First-principles data

Q: What does DFT (r2SCAN) give for Sn2PbSiO8 (space group Cmm2) (remark: without LO-TO splitting)?
A: The highest phonon wavenumber at q = 0 (without LO–TO splitting) is 782 1/cm.

Task: estimate the PET-OMAD-S (machine-learned potential) result for W2RuPt (space group Cmmm) (remark: without LO-TO splitting).
Answer: highest phonon wavenumber at q = 0 (without LO–TO splitting) 220 1/cm

Q: What does PET-OMat-S (machine-learned potential) give for Ta6NiPt3 (space group Amm2) (+0.75% biaxial strain in the (100) plane) (remark: without LO-TO splitting)?
A: The highest phonon wavenumber at q = 0 (without LO–TO splitting) is 177 1/cm.

Task: estimate the HISS result for D019 Fe3Ga (+1.6% uniaxial deformation along [0001]) (remark: doubtful; without LO-TO splitting).
Answer: highest phonon wavenumber at q = 0 (without LO–TO splitting) 280 1/cm

Task: estimate the MACE-MPA-0 (machine-learned potential) result for Pb3CdSn2S6 (space group Amm2) (remark: without LO-TO splitting).
Answer: highest phonon wavenumber at q = 0 (without LO–TO splitting) 239 1/cm

Q: What does SOGGA give for infinite-layer SrCuO2 (+6.75% shear deformation between [110] and [001]) (remark: without LO-TO splitting)?
A: The highest phonon wavenumber at q = 0 (without LO–TO splitting) is 523 1/cm.
Measurements on unstrained SrCuO2 (Cmcm) find a highest zone-centre phonon of 580 cm⁻¹ (single crystal, polarized far-infrared reflectivity fit).

Task: estimate the PET-MAD-S 1.6 (machine-learned potential) result for VNb2TaC4 (space group Pmmm) (remark: without LO-TO splitting).
Answer: highest phonon wavenumber at q = 0 (without LO–TO splitting) 675 1/cm

Task: estimate the rVV10 result for Ge2NiF6 (space group P-3) (remark: without LO-TO splitting).
Answer: highest phonon wavenumber at q = 0 (without LO–TO splitting) 439 1/cm

Task: estimate the hybrid DFT (HSE06) result for Ti4NiPd (space group P4/mmm) (remark: without LO-TO splitting).
Answer: highest phonon wavenumber at q = 0 (without LO–TO splitting) 331 1/cm

Task: estimate the DFT (r2SCAN) result for kesterite AZTS (remark: without LO-TO splitting).
Answer: highest phonon wavenumber at q = 0 (without LO–TO splitting) 340 1/cm

Task: estimate the DFT (r2SCAN) result for full-Heusler MnFe2Si (biaxially strained by +1.6% in the (110) plane) (remark: doubtful; without LO-TO splitting).
Answer: highest phonon wavenumber at q = 0 (without LO–TO splitting) 345 1/cm

Task: estimate the DFT (r2SCAN) result for Ti8Fe2ZnCd (space group I4/mmm) (+0.75% uniaxial deformation along [001]) (remark: without LO-TO splitting).
Answer: highest phonon wavenumber at q = 0 (without LO–TO splitting) 342 1/cm